First-principles data

formula  symmetry  case  experimental value  functional  result
cadmium cyanamide  I-42d, #122  +0.75% biaxial strain in the (100) plane  -  HISS  computed direct gap Eg,dir 4.813 eV; E(ε) − E(0) 0.422 meV atom⁻¹; mean in-plane normal stress in the tension-positive convention 0.554 GPa
GeS2  I-42d  at 4 GPa  -  GGA-PBEsol  computed direct gap Eg,dir 2.168 eV
CsZnAs  P-6m2, #187  on the lattice of CsZnP  -  LAK  computed direct gap Eg,dir 0.938 eV
Ca2HgZnSe4  R3m  on the lattice of Ca2HgZnS4  -  evGW0@r²SCAN  computed direct gap Eg,dir 1.940 eV
Hf2PtS6  P-3m1  -2% uniaxial strain along [11-20]  -  r²SCAN50+SOC  computed direct gap Eg,dir 4.678 eV
Ca3Tl3SeS2Cl3  Cm, #8  +1% uniaxial strain along [100]  -  DFT-LDA  computed direct gap Eg,dir 2.652 eV
AlIn3P4  P-43m, #215  -3% uniaxial strain along [111], other dimensions held  AlIn3P4 (alloy, P63mc): band gap 2.05 eV (nanostructure, 300 K, cathodoluminescence)  rev-vdW-DF2  computed direct gap Eg,dir 1.114 eV
SiCl3  R-3, #148  at 8 GPa  -  RS-DDH  computed direct gap Eg,dir 7.302 eV